Simulation summary

* NaTh4Se5 in I4/mmm: r²SCAN volume 26.0 Å³/atom
* Mn2ZrS6 in P-3m1: r2SCAN+rVV10 volume 19.7 Å³/atom
* Ti8C5 in R-3m: PBEsol volume 12.1 Å³/atom
* Cu8Ti15GeO40 in P1: HSE06 volume 10.5 Å³/atom
* gallium(II) oxide (GaO) in Imm2: r2SCAN+rVV10 volume 15.1 Å³/atom
* Sc3MgC4 in Immm: r²SCAN volume 14.2 Å³/atom
* LiTi3N4 in Cmmm: r²SCAN volume 9.3 Å³/atom
* Mn4Co5Zn in P4/mmm: r²SCAN volume 11.5 Å³/atom
* Zn(NH3)CO3 in Pna21: r2SCAN+rVV10 volume 10.1 Å³/atom
* Sc2Ni in Fd-3m: r²SCAN volume 18.3 Å³/atom
* La6MoO12 in R-3: r2SCAN+rVV10 volume 15.8 Å³/atom
* Ge3Te4 in P212121: r2SCAN+rVV10 volume 30.7 Å³/atom
* K8Li31Al8O32 in P1: r²SCAN volume 11.1 Å³/atom
* LiGdO2 in Pnma: r²SCAN volume 12.9 Å³/atom
* CuAu-I Ga0.5Al0.5As: r2SCAN+rVV10 volume 22.6 Å³/atom
* Ag2ZnGa in Pmm2: r²SCAN volume 16.4 Å³/atom
* Ca3ZnV4(PO4)8 in C2/m: r2SCAN+U volume 11.7 Å³/atom
* Ba2Sr2As2O in I4/mmm: r2SCAN+rVV10 volume 29.3 Å³/atom
* CuSn4S8 in F-43m: r²SCAN volume 22.2 Å³/atom
* Y7AlCr8Te8O48 in P-1: r2SCAN+U volume 12.0 Å³/atom
* cubic zirconium oxide: HSE06 volume 10.9 Å³/atom; vs measured: volume = 11.34 Å³/atom (diffraction)
* Ca23AgHf4O32 in P2/m: r²SCAN volume 14.4 Å³/atom
* Rh5InAl4 in P4/mmm: r²SCAN volume 13.9 Å³/atom
* KAg2PS4 in I-42m: r2SCAN+rVV10 volume 22.1 Å³/atom; vs measured: volume = 22.56 Å³/atom (diffraction)